Computed values

formula & space group & functional & result & experiment \\
\hline
NbAs & I41md & MACE-MPA-0 (machine-learned potential) & volume 17.5 Å³ per atom & volume = 17.39 Å³/atom (diffraction) \\
antiperovskite Ca3NSb & - & r2SCAN & lowest optical phonon at the zone centre (negative if imaginary) 112.8 cm⁻¹ & - \\